Simulation summary

r²SCAN+U shifted to the HSE06 gap run on MgFe2(PO4)2(OH)2·8H2O (P-1) finished: refractive index at long wavelengths = 1.62, electronic permittivity = 2.62, refractive index at 589 nm = 1.64, birefringence at long wavelengths = 0.053, birefringence at 589 nm = 0.062, Abbe number = 30 [expt.: refractive index = 1.637 (ushkovite, at 589 nm, triclinic)]
r²SCAN+rVV10 run on MnO2F4 (P-1, #2) finished: site moments (Mn) = 2.59 μB, site moments (O) = 0.48 μB
r2SCAN meta-GGA run on Ca2AgGe (P4/mmm) finished: formation energy = -0.46 eV per atom
r2SCAN meta-GGA run on CsBaZnF6 (Imma) finished: mean Bader charge (Cs) = 0.94 e, mean Bader charge (Ba) = 1.73 e, mean Bader charge (Zn) = 1.73 e, mean Bader charge (F) = -0.73 e
r²SCAN shifted to the HSE06 gap run on ZrK4O4 (P-1, #2) finished: onset of direct absorption at 1 per μm = 4.85 eV, calculated onset above band gap = 0.44 eV, onset of direct absorption at 10 per μm = 5.89 eV, direct absorption at 589 nm = 0.00 per μm, efficiency of an ideal solar cell 0.5 μm thick by direct absorption = 0.0 %
r²SCAN+rVV10 run on NaScPo2 (R-3m) finished: mean Bader basin volume (Na) = 10.3 Å³, mean Bader basin volume (Sc) = 12.6 Å³, mean Bader basin volume (Po) = 50.0 Å³
r2SCAN meta-GGA run on La3IrPt (C2/m) finished: elastic constant (C44) = 19.9 GPa, elastic constant (C55) = 17.2 GPa, elastic constant (C66) = 19.2 GPa, elastic constant (C15) = 1.0 GPa, elastic constant (C25) = 1.5 GPa, elastic constant (C35) = -6.4 GPa
HSE06 hybrid DFT run on AgFeO2 (C2/c) finished: calculated least direct gap = 2.34 eV [expt.: AgFeO2 (3-layer polytype, R-3m): optical gap = 1.82 eV (powder, diffuse reflectance)]
r²SCAN+rVV10 run on Pd2PtBi4 (C2/m) finished: states at the Fermi level per eV per atom of its element (Pd 4d) = 0.20, states at the Fermi level per eV per atom of its element (Pt 5d) = 0.29, states at the Fermi level per eV per atom of its element (Bi 6s) = 0.044, states at the Fermi level per eV per atom of its element (Bi 6p) = 0.47
r2SCAN meta-GGA run on YRb3F7 (Cm, #8) finished: mean electron effective mass = 8.40 electron masses
r2SCAN meta-GGA run on Ba3Ag2Zn (P4/mmm) finished: mean Bader basin volume (Ba) = 30.7 Å³, mean Bader basin volume (Ag) = 38.1 Å³, mean Bader basin volume (Zn) = 36.4 Å³
r2SCAN meta-GGA run on Re2Gd2Si2B (C2/m, #12) finished: mean Bader basin volume (Gd) = 17.0 Å³, mean Bader basin volume (Re) = 20.3 Å³, mean Bader basin volume (Si) = 18.4 Å³, mean Bader basin volume (B) = 12.7 Å³